DFT-PBEsol run on ordered CuGa0.5In0.5O2 in No. 164 finished: formation energy = -1.25 eV/atom
DFT-PBE run on Hg2MgN2 in No. 140 finished: formation energy = 1.23 eV/atom
PBE+U run on V3Li2TeO8 in No. 186 finished: formation energy = -2.25 eV/atom
DFT-PBE run on ordered InGa0.5Al0.5Se3 in No. 187 finished: formation energy = -0.47 eV/atom
DFT-PBE run on NaBr in No. 221 finished: formation energy = -1.51 eV/atom [experimental value: NaBr (Fm-3m): formation enthalpy = -86 kcal/mol (298 K)]
PBE+D3(BJ) run on AlBP2 in No. 164 finished: formation energy = 0.05 eV/atom
DFT (r2SCAN) run on Cu3Au-type Pt3V finished: formation energy = -0.52 eV/atom [experimental value: Pt3V (I4/mmm): formation enthalpy = -110 kJ/mol (direct synthesis calorimetry at 1473 K)]
DFT-PBE run on ReMgSr2O6 in No. 225 finished: formation energy = -2.46 eV/atom